DFT results

PET-OMAD-S+D3(BJ) (machine-learned potential) run on YSc2Al2N5 (yttrium scandium aluminum nitride) (#8) finished: formation energy = -1.73 eV per atom
DFT (PBEsol) run on ZrV6N7 (zirconium vanadium nitride) (#148) finished: volume = 9.0 Å³ per atom
GFN1-xTB (tight binding) run on rocksalt InN, +2.4% biaxial strain in the (001) plane, other dimensions held finished: energy relative to the unstrained cell = 16.55 meV/atom, mean in-plane stress, positive in tension = 6.901 GPa
DFT (PBEsol) run on Ti2NbVO8 (titanium niobium vanadium oxide) (#8), +2% biaxial strain in the (001) plane (remark: doubtful) finished: longest distance from Ti to its first shell of neighbours = 2.178 Å
PET-OMAD-S (machine-learned potential) run on InBSb2 (#160) finished: shear modulus (Hill average) = 22.60 GPa, Young's modulus (Hill average) = 59.74 GPa, elastic constant C11 = 71.88 GPa, elastic constant C12 = 33.01 GPa, elastic constant C13 = 48.39 GPa, elastic constant C33 = 131.4 GPa
DFT (PBEsol) run on La2Mg17 intermetallic (#166) finished: elastic constant C33 = 82.33 GPa, elastic constant C44 = 27.75 GPa, Poisson's ratio (Hill average) = 0.205, longitudinal speed of sound in a polycrystal = 5.584 km/s, transverse speed of sound in a polycrystal = 3.402 km/s, elastic Debye temperature = 386.1 K
HSEsol run on GaAlPSb (#25), on the lattice of GaAlAsSb (remark: doubtful: the step to a band edge, which was taken from another method's bands, may not hold here) finished: calculated smallest direct gap = 0.917 eV
LDA (VWN) run on Tc2N (technetium nitride) (#194) finished: density of states within about 0.2 eV of the Fermi level = 0.533 states/eV per atom
DFT (PBEsol) run on InPtAgGa intermetallic (#216) (remark: doubtful) finished: density of states within about 0.2 eV of the Fermi level = 0.280 states/eV per atom
PW91 run on ZrVMnOs intermetallic (#216) finished: density of states within about 0.4 eV of the Fermi level = 0.493 states/eV per atom
DFT (r2SCAN) run on SrAl2Ga2 intermetallic (#164) finished: density of states within about 0.2 eV of the Fermi level = 0.501 states/eV per atom
WC run on SnSiO4 (#65) finished: calculated smallest direct gap = 2.074 eV
DFT (PBEsol) run on Ga5Al3N8 (gallium aluminum nitride) (#8), -0.75% uniaxial strain along [001] finished: volume = 11.0 Å³ per atom
PET-MAD-S 1.6 (machine-learned potential) run on MgO (magnesium oxide) finished: volume = 9.3 Å³ per atom; vs measured: volume 9.31 Å³/atom (296 K, diffraction)
DFT (PBEsol) run on rocksalt CsF (#225) finished: shear modulus (Hill average) = 10.95 GPa, Young's modulus (Hill average) = 28.81 GPa, elastic constant C11 = 50.46 GPa, elastic constant C12 = 13.89 GPa, elastic constant C44 = 7.66 GPa; vs measured: shear modulus 9.61 GPa (NaCl structure, polycrystal, 298 K, Voigt-Reuss-Hill average of single-crystal constants, from single-crystal elastic constants), Young's modulus 25.41 GPa (NaCl structure, polycrystal, 298 K, Voigt-Reuss-Hill average of single-crystal constants, from single-crystal elastic constants), C11 44.06 GPa (NaCl structure), C12 13.8 GPa (NaCl structure), C44 7.75 GPa (300 K)
DFT (PBE) run on Sr2ZrTiO6 (strontium zirconium titanium oxide) (#99) (remark: doubtful: it includes the strain energy of another functional's geometry) finished: formation energy = -3.16 eV per atom